{"formula": "Fe1 Mn1 Ni1 Pt1", "sg": "Pmmm, no. 47", "case": "-2.4% biaxial strain in the (001) plane", "xc": "DFT (PBEsol)", "volume [Å³ per atom]": 11.9}
{"formula": "Ag2NiO2", "sg": "R-3m", "xc": "RPBE", "volume [Å³ per atom]": 12.9, "observed": "volume 11.82 Å³/atom (diffraction)"}
{"formula": "Heusler TiNi₂Al", "xc": "SevenNet-l3i5 (machine-learned potential)", "volume [Å³ per atom]": 12.7}
{"formula": "Ag1 Nb1 S3", "sg": "R3c, no. 161", "xc": "DFT (PBEsol)", "volume [Å³ per atom]": 19.6}
{"formula": "H2 Pb1", "sg": "Pnma, no. 62", "xc": "PET-OMat-S (machine-learned potential)", "volume [Å³ per atom]": 17.7}
{"formula": "Ce1 P12 Ru4", "sg": "Im3̄, no. 204", "xc": "MACE-MPA-0 (machine-learned potential)", "volume [Å³ per atom]": 15.5}
{"formula": "GeO2", "sg": "I41/amd", "xc": "DFT (PBE)", "volume [Å³ per atom]": 10.8, "observed": "GeO2 (P42/mnm): volume 9.21 Å³/atom (diffraction)"}
{"formula": "Pt", "sg": "Fm-3m", "xc": "r2SCAN meta-GGA", "volume [Å³ per atom]": 15.4, "observed": "volume 15.09 Å³/atom (diffraction)"}
{"formula": "Hf1 O5 W1", "sg": "Pmn2₁, no. 31", "case": "-1.5% uniaxial strain along [001]", "xc": "r2SCAN meta-GGA", "volume [Å³ per atom]": 14.1}
{"formula": "coesite (SiO₂)", "xc": "PET-OMat-S (machine-learned potential)", "volume [Å³ per atom]": 11.9, "observed": "volume 11.39 Å³/atom (diffraction)"}
{"formula": "Cs1 F6 Li1 Ni1", "sg": "F4̄3m, no. 216", "xc": "DFT (PBEsol)", "volume [Å³ per atom]": 16.4}
{"formula": "Al1 In3 Sb4", "sg": "Pm, no. 6", "case": "+1% uniaxial strain along [100]", "xc": "DFT (PBE)", "volume [Å³ per atom]": 35.0}
{"formula": "Ge4 S1 Se3", "sg": "Pm, no. 6", "case": "+0.5% uniaxial strain along [001]", "xc": "DFT-LDA", "volume [Å³ per atom]": 21.1}
{"formula": "C1 Si1 Ta1 Zr1", "sg": "R3m, no. 160", "case": "at 9 GPa", "xc": "DFT (PBEsol)", "volume [Å³ per atom]": 14.1}
{"formula": "InGaNAs", "sg": "R3m", "case": "-1% uniaxial strain along [0001]", "xc": "DFT (PBE)", "volume [Å³ per atom]": 19.6}
{"formula": "Ga1 Lu1 O3", "sg": "P6₃/mmc, no. 194", "case": "-0.5% biaxial strain in the (0001) plane", "xc": "PET-OMAD-S (machine-learned potential)", "volume [Å³ per atom]": 11.9}
{"formula": "Li6 Si1 Te8 W1", "sg": "P4̄2m, no. 111", "case": "+1.6% biaxial strain in the (001) plane", "xc": "r2SCAN+rVV10", "volume [Å³ per atom]": 34.5}
{"formula": "MgS", "sg": "P63mc", "xc": "MACE-MPA-0 (machine-learned potential)", "volume [Å³ per atom]": 23.2, "observed": "MgS (Fm-3m): volume 17.61 Å³/atom (diffraction)"}
{"formula": "S2 Se1 Zn3", "sg": "P3m1, no. 156", "case": "P3m1 order with 17% unlike pairs", "xc": "DFT (PBEsol)", "volume [Å³ per atom]": 20.3}
{"formula": "Cl8 La1 Ta1", "sg": "P2, no. 3", "xc": "PBE+D3(BJ)", "volume [Å³ per atom]": 29.2}
{"formula": "C2 Ge1 Si1", "sg": "P4̄m2, no. 115", "case": "-0.75% biaxial strain in the (001) plane", "xc": "DFT (PBE)", "volume [Å³ per atom]": 11.2}
{"formula": "Zn2STe", "sg": "P3m1", "case": "-1.5% biaxial strain in the (11-20) plane", "xc": "DFT-LDA", "volume [Å³ per atom]": 22.5}
{"formula": "Al1 In1 P2", "sg": "P4̄m2, no. 115", "case": "+0.5% biaxial strain in the (001) plane", "xc": "PW91", "volume [Å³ per atom]": 23.5}
{"formula": "awaruite (FeNi₃)", "case": "+2% biaxial strain in the (001) plane", "xc": "DFT (PBEsol)", "volume [Å³ per atom]": 10.8, "observed": "unstrained FeNi3 (Pm-3m): volume 11.14 Å³/atom (diffraction)"}